Computed values

Calculations on beta-NaFeO2-type lithium thioindate with DFT-PBE yield a length of lattice vector a of 6.989 Å and a unit cell dimension b of 8.149 Å. Measurements on it find a = 6.874, b = 8.033, c = 6.462 Å (orthorhombic wurtzite-type (beta-NaFeO2 type), Pna21 setting, X-ray diffraction, on the paper's own axes).
With r2SCAN+rVV10, we obtain for lorandite (TlAsS$_{2}$) a length of lattice vector a of 6.097 Å, a unit cell dimension b of 11.360 Å, a c lattice constant of 12.300 Å and an interaxial angle β of 104.65 °.
Calculations on tetragonal CsPb$_{2}$Br$_{5}$ with MS2 yield a length of lattice vector a of 8.451 Å and a c lattice constant of 15.677 Å. Measurements on CsPb2Br5 (I4/mcm) find a = 8.48, c = 15.25 Å (body-centered tetragonal, 300 K).
With r2SCAN+D4, we obtain for BaCrO$_{4}$ (barium chromate) [#62] a bulk modulus B$_{0}$ of 57 GPa. In the lab, BaCrO4 (Pnma) shows a bulk modulus of 53 GPa (high-pressure X-ray diffraction in methanol-ethanol).